Calculated properties

Within optB88-vdW, Mg6SSe5 (space group R3) is found to have a theoretical band gap of 2.77 eV.
As measured, BiOCl (P4/nmm) at ambient pressure has a volume of 18.59 Å³/atom (diffraction). Within PBE+D3(BJ), tetragonal BiOCl (space group P4/nmm) (at 2 GPa) is found to have a volume of 18.0 Å³/atom.
A two-dimensional (2D) nanosheet of GeBi2Te4 was studied in r2SCAN (remark: doubtful), where its electron affinity equals 4.20 eV.
BaSr2Ti3O9 (space group P-3m1) (+1% biaxial strain in the (0001) plane) was studied in rigid-ion Morse (force field), where its energy relative to the unstrained cell equals 2.900 meV/atom and its mean in-plane stress, positive in tension equals 3.662 GPa.
Within PBEsol, hcp Cu (space group P63/mmc) is found to have a density of states within about 0.2 eV of the Fermi level of 0.325 states/eV per atom, a mean Fermi velocity of 10.01 10⁵ m/s and an energy relative to the fcc structure of 7.89 meV/atom.
FeNi3 (space group I4/mmm) (uniaxially strained by +1.5% along [110], zero transverse strain) was studied in EAM (force field), where its energy relative to the unstrained cell equals 3.839 meV/atom and its uniaxial stress, positive in tension equals 7.337 GPa.
FeMnCaP2 (space group I-4m2) was studied in PBE, where its net moment equals 0.20 μB/atom.
ReNbW2S8 (space group P3m1) was studied in PBEsol, where its density of states within about 0.4 eV of the Fermi level equals 0.370 states/eV per atom, its spin polarisation near the Fermi level equals 7.53 % and its largest spin moment on one atom equals 0.299 μB.